How well do first-principles methods describe SrTe3O8 (P42/m)?

Volume
- calculated, r2SCAN+rVV10: 13.1 Å³/atom
- calculated, HSE06+D3: 12.83 Å³/atom
- calculated, r2SCAN: 13.33 Å³/atom
- experiment: 13.15 Å³/atom (295 K, diffraction)